First-principles data

Within PBE, hexagonal molybdenum diboride (MoB$_2$) [P6$_3$/mmc] is found to have a volume per atom of 9 Å³/atom. Experimentally, MoB2 (P6/mmm) has a volume of 8.27 Å³/atom (diffraction).

LiSbCr4O8 [Imm2] was studied in PBEsol, where its volume per atom equals 11 Å³/atom.

Within LDA, trigonal HfTaV$_4$N$_6$ [P3m1] is found to have a volume per atom of 9 Å³/atom.

Within PET-MAD-S 1.6 (machine-learned potential), Cu2ZnSnS4 [I-4] (+0.8% uniaxial strain along [001]) is found to have a volume per atom of 20 Å³/atom. As measured, unstrained Cu2ZnSnS4 (I-4) has a volume of 20.02 Å³/atom (293 K, diffraction).

HfNbGe2O8 [P-4m2] was studied in PBE, where its volume per atom equals 11 Å³/atom.

Within non-SCC DFTB (tight binding), stishovite (silicon dioxide) ([110] axis strained uniaxially by -2.4%) is found to have a volume per atom of 7 Å³/atom. When unstrained SiO2 (P42/mnm) is measured, the volume is 7.77 Å³/atom (diffraction).

Within PET-OMat-S (machine-learned potential), MnP-type iron monophosphide ((001) biaxial strain, ε = +2%) (remark: not the ground state) is found to have a volume per atom of 12 Å³/atom. When unstrained FeP (Pnma) is measured, the volume is 11.80 Å³/atom (diffraction).

tetragonal HfSnSe$_4$ [P4/mmm] (1 GPa) was studied in MACE-MPA-0 (machine-learned potential), where its volume per atom equals 24 Å³/atom.

SnSiGe2 [P3m1] (+3.6% uniaxial strain along [1-100]) was studied in PET-MAD-S 1.6 (machine-learned potential), where its volume per atom equals 26 Å³/atom.

NbHfO4 [P-4m2] (under uniaxial strain of -1.2% in the [110] direction) was studied in SevenNet-l3i5 (machine-learned potential), where its volume per atom equals 11 Å³/atom.

tetragonal TiWRu$_2$ [P4/mmm] was studied in PET-OMat-S (machine-learned potential), where its volume per atom equals 15 Å³/atom.

Within LDA, NiCu3 [R-3m] is found to have a volume per atom of 11 Å³/atom.

monoclinic TiWN [Cm] ((001) biaxial strain, ε = -1.5%) was studied in r2SCAN, where its volume per atom equals 12 Å³/atom.

Within PBE, tetragonal Bi$_2$YAlO$_6$ [P4/mmm] is found to have a volume per atom of 14 Å³/atom.

SnO2 [I-4] was studied in MACE-MPA-0 (machine-learned potential), where its volume per atom equals 25 Å³/atom. In the lab, SnO2 (P42/mnm) shows a volume of 11.92 Å³/atom (diffraction).

Within MACE-MPA-0+D3(BJ) (machine-learned potential), In2SeS [P-3m1] (P3m1 order with 0% unlike pairs) is found to have a volume per atom of 29 Å³/atom.